r2SCAN run on Sc4Al2N3 (P-3m1) finished: computed bandgap energy = 0.0 eV
DD-r2SCANH run on LiC6H4O3N·H2O (P21/c) finished: computed bandgap energy = 5.5 eV
HSE06 run on lithium lead gallium fluoride (Li₅PbGa₃F₁₈) (P321) finished: computed bandgap energy = 4.3 eV
HSE06 run on copper beryllium gallium telluride (CuBe₂GaTe₄) (I4̄) finished: computed bandgap energy = 1.6 eV
HSE06 run on Ta₂Te₂O₉ (Pbcn) finished: computed bandgap energy = 4.4 eV
DD-r2SCANH with spin-orbit coupling run on LiBa2BiSe (P63/mmc) finished: computed bandgap energy = 1.1 eV
HSE06 run on Ba9Sb2Te6 (P-31m) finished: computed bandgap energy = 1.3 eV
HSE06 run on rubidium lithium vanadium selenide (Rb₂LiVSe₄) (Fddd) finished: computed bandgap energy = 2.1 eV
r2SCAN+rVV10 run on (CPSF₆)(C₂PF₆)(C₂SF₆)₁₄ (Pm) finished: computed bandgap energy = 0.7 eV
HSE06 run on Sc2Te3 (R-3c) finished: computed bandgap energy = 1.0 eV
LDA run on Ni₄BP₇ (R3) finished: computed bandgap energy = 0.0 eV
HSEsol run on barium zirconium oxide (BaZrO₃) (I4/mcm) finished: computed bandgap energy = 4.7 eV [measured: BaZrO3 (Pm-3m): band gap 4.97 eV (powder, 295 K, diffuse reflectance)]
r2SCANh run on TlCuMg₂₃Cd₇S₃₂ (Cm) finished: computed bandgap energy = 1.8 eV
HSE06 run on Ca2BiI (Fd-3m) finished: computed bandgap energy = 1.6 eV
r2SCAN+rVV10 run on MgNi8Zn10Ga2Ge3 (Cm) finished: computed bandgap energy = 0.0 eV
HSE06 run on ZnInAlTiN₄ (Pc) finished: computed bandgap energy = 3.7 eV
r2SCAN run on gadolinium titanium tantalum oxide (GdTiTaO₆) (P2₁2₁2₁) finished: computed bandgap energy = 3.7 eV
r2SCAN run on lithium strontium boride (Li₂Sr₃B₂₆) (Pbam) finished: computed bandgap energy = 0.4 eV
r2SCAN+rVV10 run on Na₂Si₇As₆ (C2/m) finished: computed bandgap energy = 0.9 eV
r2SCAN run on Mg8Si7PoF48 (R-3) finished: computed bandgap energy = 6.5 eV
HSE06 run on magnesium beryllium fluoride (MgBeF₄) (Cmcm) finished: computed bandgap energy = 9.6 eV
HSE06 run on magnesium ruthenium molybdenum oxide (Mg₁₇RuMo₆O₃₆) (P1) finished: computed bandgap energy = 1.7 eV
r2SCAN run on Cu3NiO6 (P-3m1) finished: computed bandgap energy = 0.0 eV
r2SCAN run on intermetallic LaPt₃Be₂ (Imm2) finished: computed bandgap energy = 0.0 eV